## trigonal selenium
r²SCAN results
atomic volume: 28.6 Å^3/atom
measured: volume 27.10 Å³/atom (diffraction)

## rhombohedral barium zirconium manganese oxide (Ba₄ZrMn₃O₁₂) (space group R-3m)
PBE+U results
a: 5.789 Å
c: 28.54 Å